Simulation summary

With PBE, we obtain for chromium(II,III) fluoride (Cr₂F₅) (P-1, triclinic) a cell volume per atom of 15 Å³ per atom. As measured, Cr2F5 (C2/c) has a volume of 12.87 Å³/atom (diffraction). With r2SCAN, we obtain for Mg2BeP2 (I41/acd) a cell volume per atom of 18 Å³ per atom. Calculations on potassium tetrafluoroaluminate (KAlF₄) (P4/mmm, tetragonal) with r2SCAN yield a cell volume per atom of 14 Å³ per atom. As measured, KAlF4 (P4/mbm) has a volume of 13.04 Å³/atom (diffraction). Calculations on WAlSr₂O₆ (I4/mmm, tetragonal) with r2SCAN+U yield a cell volume per atom of 12 Å³ per atom.